According to a model fitted to full electron-phonon transport (PBEsol, on bands fitted to HSE06's, with spin-orbit coupling), arsenopyrite-type RuSbS has an optimised power factor S²σ for hole doping (directional mean, model calibrated on full matrix elements) of 21 μW/(cm K²) and an n-type PF_max (averaged over directions, model fitted to full electron-phonon matrix elements) of 5.7 μW/(cm K²).
According to GGA-PBEsol, YFe10Si2 [C2/m] has a ρ_el-ph (T = 300 K, lowest-resistivity direction) of 74.67 uOhm cm, an average current spin polarisation with electron–phonon scattering alone of 58 %, an absolute value of the average spin polarisation of the phonon-limited current of 58 % and a maximum current spin polarization in any direction (electron–phonon scattering only) of 68 %.
According to Boltzmann equation in r2SCAN, erbium stannate pyrochlore has a wave-like tunneling fraction of the lattice thermal conductivity at room temperature from the Boltzmann transport equation with r2SCAN of 17.00 %, a r2SCAN Boltzmann-transport lattice thermal conductivity anisotropy (highest/lowest direction) at room temperature of 1.00, a minimum over directions of the lattice thermal conductivity κ_l at room temperature from r2SCAN Boltzmann transport of 3.13 W m⁻¹ K⁻¹, a mean relative phonon linewidth at room temperature (r2SCAN) of 4.2 % and a mean phonon thermal conductivity at room temperature calculated with the r2SCAN functional of 3.13 W m⁻¹ K⁻¹.
At the HSE level, Sr₂H₂Te [P3̄m1] shows a theoretical energy gap of 2.3 eV.
According to r²SCAN, L12 YbIn₃ has a bulk modulus B_0 of 52 GPa.
At the r²SCAN level, Sc4P3S [I4/mmm] shows a bulk modulus B_0 of 105 GPa.
As measured, Er2Si2O7 (C2/m) has a thermal conductivity of 4.6 W/(m K) (polycrystal, 295 K, steady-state thermoreflectance). At the HSE level, C-type erbium disilicate (temperature: 300) shows a maximum directional lattice thermal conductivity κ_lat at room temperature (BTE with HSE06 force constants) of 11.58 W m⁻¹ K⁻¹, an average isotopically pure lattice thermal conductivity at room temperature (BTE, HSE06) of 9.44 W m⁻¹ K⁻¹, a proportion of heat-carrying phonon scattering due to 4-phonon interactions at room temperature (Peierls-Boltzmann equation, HSE06 hybrid functional) of 9.9 %, a phonon mean free path at 50% cumulative lattice thermal conductivity at room temperature (BTE, HSE06) of 68.0 nm, a lattice thermal conductivity along the a axis at room temperature from the Boltzmann transport equation with HSE06 of 11.26 W m⁻¹ K⁻¹ and a κ_L along b at room temperature (BTE, HSE06) of 7.28 W m⁻¹ K⁻¹.
According to HSE, Ca3Nb2O8 [Cmce] (remark: with a line 72% as strong at 303 cm⁻¹) has a dominant Raman peak frequency from the HSE06 hybrid functional of 865 1/cm.